| formula | symmetry | case | functional | remark | result | lab value |
|---|---|---|---|---|---|---|
| In5ScN6 | P31m, no. 157 | - | GFN1-xTB (tight binding) | - | bulk modulus B_0 80 GPa | - |
| ZnTe | F-43m | - | PBEsol+D3(BJ) | - | mean atomic volume 26.8 Å³/atom | volume 28.22 Å³/atom (diffraction) |
| HfTaTiSi6 | P2, no. 3 | - | PW91 | - | DOS within ~0.2 eV of E_F 0.282 states/eV per atom | - |
| Hf2ZrNbO8 | Pmm2, no. 25 | +0.75% (001) biaxial strain | GGA-PBE | doubtful | DOS within ~0.4 eV of E_F 0.256 states/eV per atom | - |
| Ba3TaTi2O9 | Cmmm, no. 65 | uniaxially strained by -0.5% along [001] | GGA-PBEsol | - | mean atomic volume 12.9 Å³/atom | - |
| LaYSc2O6 | R3, no. 146 | - | GGA-PBEsol | - | ΔE_f -3.49 eV atom⁻¹ | - |
| ordered W0.5Mo0.5S2 | P-6m2, no. 187 | +0.75% (0001) biaxial strain | PET-OMat-S+D3(BJ) (machine-learned potential) | - | E_strain 1.639 meV atom⁻¹; mean biaxial stress (tension positive) 1.967 GPa | - |
| ordered Hf0.5Zr0.5I4 | P2, no. 3 | - | PET-MAD-S 1.6+D3(BJ) (machine-learned potential) | - | Voigt–Reuss–Hill shear modulus 8.06 GPa; Young's modulus (Voigt–Reuss–Hill average) 19.70 GPa; ν_VRH 0.222 | - |
| Hf4CN | I-4m2, no. 119 | -0.75% (001) biaxial strain | GGA-PBEsol | - | DOS within ~0.2 eV of E_F 0.381 states/eV per atom; mean biaxial stress (tension positive) -3.365 GPa | - |
| cubic CrN | - | uniaxially strained by -3% along [111] | AM05 | not the ground state; doubtful: the average over energy may be far from the value at the Fermi level itself, and can even change the other way | DOS within ~0.2 eV of E_F 1.243 states/eV per atom | - |
| ordered Mg0.5Zn0.5GeO3 | R3, no. 146 | - | rigid-ion Morse (force field) | - | mean atomic volume 9.8 Å³/atom | - |
| ordered Hf0.6Zr0.4C | R-3m, no. 166 | uniaxially strained by +2% along [0001] | SCAN | - | DOS within ~0.2 eV of E_F 0.130 states/eV per atom | - |
| Sn2SSe | R-3m | - | DFT-LDA | - | ΔE_f -0.54 eV atom⁻¹ | - |
| InBi | Pmmn | -3% biaxial strain in the (001) plane, other dimensions held | r2SCAN+D4 | doubtful: it includes the strain energy of another functional's geometry | E_strain 34.56 meV atom⁻¹ | - |
| cubic Ni4N | - | - | PET-OMat-S (machine-learned potential) | - | bulk modulus B_0 201 GPa | - |
| Al2Ga6Te3Se3S2 | Pm | at 1.5 GPa | HSE06@PBE | - | theoretical E_g^dir 1.475 eV | - |
| ordered In0.5Ga0.5As | P3m1, no. 156 | +1.5% (11-20) biaxial strain | GGA-PBE | - | lowest zone-center optical phonon frequency (negative if imaginary) 47.55 cm-1 | - |
| Ga3Al2BN6 | Cm, no. 8 | at 6 GPa | DFT-LDA | - | electron effective mass m* 0.31 m₀ | - |
| Li2ZnO2 | P21/c, no. 14 | - | GGA-PBE | - | volumetric mass density 3.447 g/cm^3; average distance from each atom to its closest neighbor 1.917 Å; unit-cell parameter a 7.137 Å; unit-cell edge length b 5.798 Å; unit-cell parameter c 5.182 Å; lattice angle β of the conventional cell 90.97 deg | - |
| VFe8Zn3O16 | P-4m2, no. 115 | - | PBE+U | - | highest spin moment of any atom 4.300 Bohr magnetons | - |
| NiBr2 | - | isolated sheet | PBEsol+U | - | lowest zone-center optical phonon frequency (negative if imaginary) 102.3 cm-1 | - |
| ordered Sr0.5Ca0.5TaO3 | I-42m, no. 121 | - | PBE+rVV10L | - | DOS within ~0.2 eV of E_F 0.262 states/eV per atom | - |
| ordered Sn0.5Ge0.5 | P63mc, no. 186 | uniaxially strained by -1.2% along [0001] | GGA-PBEsol | - | lowest zone-center optical phonon frequency (negative if imaginary) 33.57 cm-1 | - |
| ordered In0.25Ga0.375Al0.375N | Cm, no. 8 | uniaxially strained by +0.5% along [001] | GGA-PBE | doubtful: the differences between the cells may be largely numerical noise or rounding | orientationally averaged effective hole mass (harmonic average) 0.529 m₀ | - |